Crystal; Symmetry; System; Theory; Average volume per atom [Å³ per atom]; experiment
LaW2Ge2C; P4/mmm, #123; -; r²SCAN+SOC; 17.0; -
AuAlTe2; I-42d, #122; -; Hartree-Fock; 32.8; -
InGa3P2Sb2; R3m; -; r2SCAN; 25.8; -
ZrPd2O6; P-31m; -0.5% uniaxial strain along [1-100]; r2SCAN; 11.3; -
Cd2Sn2AsBiSb2; C2; -; PET-MAD-S 1.6 (machine-learned potential); 33.9; -
B33 NiTi; Cmcm, #63; (001) plane strained biaxially by -1.5%; r²SCAN+rVV10; 13.2; unstrained NiTi (P21/m): volume 13.69 Å³/atom (diffraction)
AlIn3N4; P-43m, #215; -; PET-MAD-S 1.6 (machine-learned potential); 14.1; -
TaRh2; P6_3/mmc, #194; -; PET-OMat-S (machine-learned potential); 15.4; -